Simulation summary

compound	space group	functional	volume [Å³/atom]	observed
Fe2As (diiron arsenide)	Amm2, #38	r2SCAN meta-GGA	13	Fe2As (P4/nmm): volume 13.10 Å³/atom (diffraction)